* Ta2VN3 in P-6, No. 174: DFT-PBEsol unit-cell edge length a 5.085 Å, unit-cell edge length c 2.819 Å, calculated density 11.97 g/cc, mean NN distance 2.046 Å, min. Ta–1NN distance 2.018 Å, maximum first-shell bond length around tantalum 2.128 Å
* V3SnS8, free-standing 2D crystal: DFT-r2SCAN spin polarisation near the Fermi level 96.41 %, maximum spin magnetic moment on a single atom 1.228 μ_B
* PtSeTe in P3m1, No. 156, -2.4% biaxial strain in the (10-10) plane: optB88-vdW mean density of states in a window of roughly ±0.2 eV centred on E_F 0.351 states/eV per atom, energy relative to the unstrained structure 7.917 meV/atom, average in-plane stress (tensile positive) -2.290 GPa
* PtNi5Si3 in Amm2, No. 38, +2.4% biaxial strain in the (001) plane: DFT-r2SCAN (remark: doubtful: it relaxed to a cell whose proportions differ from the given one's by over 8%) cell volume per atom 12.0 A^3/atom
* Fe9NiPtPd in Pm, No. 6: MS2 mean density of states in a window of roughly ±0.4 eV centred on E_F 0.726 states/eV per atom, spin polarisation near the Fermi level -56.96 %, maximum spin magnetic moment on a single atom 2.912 μ_B
* CaIrSi3 in I4mm, No. 107: DFT-PBE ΔH_f -0.63 eV per atom
* ordered Hf0.2Zr0.8N in I4/m, No. 87: revPBE ΔH_f -1.82 eV per atom
* Sr2BiNbO6 in P4/mmm, No. 123: DFT-PBE unit-cell edge length a 4.274 Å, unit-cell edge length c 8.501 Å, calculated density 6.128 g/cc, mean NN distance 2.242 Å
* InGaPAs in Pm, No. 6, -3% biaxial strain in the (100) plane: DFT-PBEsol cell volume per atom 22.9 A^3/atom
* AuAg2In3 in Amm2, No. 38, -1% uniaxial strain along [100]: DFT-PBE mean density of states in a window of roughly ±0.2 eV centred on E_F 0.285 states/eV per atom
* magnesium carbonate in R-3c, No. 167, on the lattice of MgSiO3: MACE-MPA-0 (machine-learned potential) G_VRH 88.16 GPa, polycrystalline Young's modulus (Hill) 228.0 GPa, Poisson's ratio (Hill) 0.293, longitudinal wave velocity of the polycrystalline aggregate 9.652 km s⁻¹, polycrystalline transverse sound velocity 5.219 km s⁻¹, θ_D from elastic constants 844.7 K [measured: unstrained MgCO3 (R-3c): Debye temperature 746.8 K (single crystal, 298 K, from elastic constants, Hill average from single-crystal elastic constants, ultrasonic pulse); unstrained MgCO3 (calcite type, R-3c): shear modulus 67.93 GPa (298 K, Hill average of single-crystal stiffnesses, ultrasonic pulse), Poisson's ratio 0.251 (298 K, Hill average from measured single-crystal stiffnesses, ultrasonic pulse); unstrained MgCO3 (magnesite, R-3c): Young's modulus 169.7 GPa, longitudinal speed of sound 8.2 km/s, transverse speed of sound 4.75 km/s]
* AlB2N2P in Cm, No. 8, -1% uniaxial strain along [001]: PBE+D3(BJ) calculated E_gap 0.62 eV
* double perovskite Cs2AgInF6 in Fm-3m, No. 225: DFT-PBEsol G_VRH 13.65 GPa, polycrystalline Young's modulus (Hill) 37.34 GPa, elastic constant C11 67.10 GPa, elastic constant C12 37.15 GPa, elastic constant C44 12.83 GPa
* InGa5As5Sb in P3m1, No. 156, +1.2% biaxial strain in the (0001) plane: DFT (LDA) energy relative to the unstrained structure 2.748 meV/atom, average in-plane stress (tensile positive) 1.659 GPa
* Na2SeO in P-6m2, No. 187: SevenNet-0 (machine-learned potential) (remark: without LO-TO splitting) highest Γ-point phonon frequency 790 cm^-1
* MnO in R-3m: DFT-PBEsol cell volume per atom 10.4 A^3/atom [measured: MnO (Fm-3m): volume 11.02 Å³/atom (diffraction)]
* rock-salt calcium selenide in Fm-3m, No. 225: DFT-PBEsol cell volume per atom 25.2 A^3/atom
* Co3Cu in I4/mmm, No. 139: PET-OMat-S (machine-learned potential) cell volume per atom 11.1 A^3/atom
* CdSn3O4 in Pmm2, No. 25, at 3 GPa: r²SCAN+rVV10 (remark: doubtful) mean density of states in a window of roughly ±0.2 eV centred on E_F 0.084 states/eV per atom
* ordered Ge0.125Si0.875 in Cm, No. 8, at 0.5 GPa: GFN1-xTB (tight binding) wavenumber of the lowest-lying optical phonon at the Brillouin zone centre (negative if imaginary) 80.84 cm^-1
* Pt4GeSi3 in Pm: PET-OMat-S (machine-learned potential) ΔH_f -0.61 eV per atom
* Al4As3Sb in Pmm2: DFT-PBE (remark: without LO-TO splitting) highest Γ-point phonon frequency 365 cm^-1
* SnZrS4, free-standing 2D crystal: DFT (LDA) electron affinity (EA) 5.53 eV
* ordered Cd0.5Hg0.5O in P4/mmm, No. 123, +2.4% biaxial strain in the (001) plane: PBE+D3(BJ) calculated E_gap 0.00 eV
* TlYGe2N4 in I-4, No. 82: DFT-PBEsol unit-cell edge length a 5.346 Å, unit-cell edge length c 8.009 Å, calculated density 7.177 g/cc, mean NN distance 2.025 Å
* PbSnNCl in R3m, No. 160: PBE+D3(BJ) ΔH_f -0.14 eV per atom
* Bi2O2Se in I4/mmm, -4.5% uniaxial strain along [001]: PBE+D3(BJ) wavenumber of the lowest-lying optical phonon at the Brillouin zone centre (negative if imaginary) 46.42 cm^-1
* Ge7C in C2/m, No. 12, +2.25% biaxial strain in the (001) plane: DFT-PBEsol maximum first-shell bond length around carbon 2.123 Å, out-of-plane strain ε_⊥ for the (001) orientation -1.375 %
* BiSBr, sheet, -0.75% biaxial strain in its plane: DFT-PBEsol electron affinity (EA) 4.96 eV
* ordered Sn0.5Si0.5C in P63mc, No. 186: DFT (LDA) directionally averaged hole effective mass (harmonic mean) 0.511 m_e
* barium zirconate in I4/mcm, No. 140: PET-OMat-S (machine-learned potential) cell volume per atom 15.2 A^3/atom [measured: BaZrO3 (Pm-3m): volume 14.73 Å³/atom (diffraction)]
* MnPtS4 in P2/m, No. 10: rev-vdW-DF2 magnetization M 0.47 μ_B/atom